r2SCAN meta-GGA predicts that Co5 Fe6 Ni1 (010) [Cmmm, no. 65] (11.9 Å thin film) has a magnetic moment of 2.3 μB/atom. DFT (PBEsol) predicts that Co1 Ni1 Pd2 [P6̄m2, no. 187] has a magnetic moment of 0.8 μB/atom. DFT (PBEsol) gives Sr2TiRuO6 [I4/m] a magnetic moment of 0.2 μB/atom. DFT (PBE) predicts that Fe2CoNi [P4/mmm] has a magnetic moment of 2.0 μB/atom. DFT (PBEsol) gives L10 NiPt (110) [P4/mmm, no. 123] (5.7 Å thin film) (remark: doubtful) a magnetic moment of 0.6 μB/atom. DFT (PBEsol) predicts that fcc Co (110) (8.6 Å thin film) has a magnetic moment of 1.7 μB/atom. DFT-LDA gives a 2D sheet of Fe2 P2 S3 Se3 [Cm, no. 8] (layer count 1) a magnetic moment of 0.8 μB/atom. DFT (PBE) gives L10 NiFe (101) (10.3 Å thin film) a magnetic moment of 1.7 μB/atom. HSEsol predicts that BaSrSbVO6 [Pm] has a magnetic moment of 0.1 μB/atom. r2SCAN meta-GGA gives Fe5 Ni2 [C2/m, no. 12] a magnetic moment of 2.1 μB/atom. r2SCAN+rVV10 predicts that a sheet of FeI2 [P-3m1] (1 layer) (remark: not the ground state) has a magnetic moment of 1.3 μB/atom. AM05 gives B20 MnSi (001) (8.9 Å thin film) a magnetic moment of 0.8 μB/atom. DFT (PBE) predicts that Co3 Se4 (001) [C2/m, no. 12] (5.4 Å thin film) has a magnetic moment of 0.2 μB/atom. DFT-LDA predicts that Ni1 O6 V2 [C2/m, no. 12] has a magnetic moment of 0.2 μB/atom. DFT (PBE) gives Ba2 O6 Ru1 Zr1 [C2/m, no. 12] a magnetic moment of 0.2 μB/atom. r2SCAN meta-GGA gives Cl1 Fe1 O3 Sr2 (100) [P4/nmm, no. 129] (9.7 Å thin film) (remark: not the ground state) a magnetic moment of 0.7 μB/atom. LDA+U predicts that 2H-BaCoO₃ has a magnetic moment of 0.2 μB/atom. PBEsol+U predicts that tetragonal EuTiO₃ has a magnetic moment of 1.4 μB/atom. As measured, it has a saturation moment per atom of 1.386 μB (powder, in a saturating field, 1.3 K, saturation magnetisation above 1.4 T). r2SCAN meta-GGA predicts that Co1 Ru3 (001) [C2/m, no. 12] (13.7 Å thin film) has a magnetic moment of 0.5 μB/atom. DFT (PBEsol) gives a film, in (110) orientation, of Hf1 Ni1 Si1 (≈10-Å-thick layer with the outermost Hf substituted by V, indices in the ordered crystal's lattice basis) a magnetic moment of 0.1 μB/atom. DFT (PBE) predicts that Cd1 Mn4 S8 Zn1 [F4̄3m, no. 216] has a magnetic moment of 0.6 μB/atom. DFT-LDA gives Au2 Ti1 (110) [I4/mmm, no. 139] (4.8 Å thin film) a magnetic moment of 0.0 μB/atom. r2SCAN meta-GGA gives Fe2Pt2NiPd [P1] a magnetic moment of 1.4 μB/atom. DFT (PBE) predicts that Ni3 Pd2 (110) [I4/mmm, no. 139] (7.6 Å thin film) has a magnetic moment of 0.6 μB/atom.